DFT results

Compound; Space group; Functional; Remark; Highest optical phonon frequency at Γ [cm⁻¹]; experiment
orthorhombic TbBS3; Pna21; r2SCAN; without LO-TO splitting; 881; -
scheelite-type silver(I) perrhenate; -; r2SCAN; without LO-TO splitting; 958; highest zone-centre phonon = 943 cm⁻¹ (powder, Raman)
Cs2Hf(BO3)2; R-3m; r²SCAN+rVV10; without LO-TO splitting; 1201; -
cubic Ba2MgF6; Fm-3m; r2SCAN; without LO-TO splitting; 520; -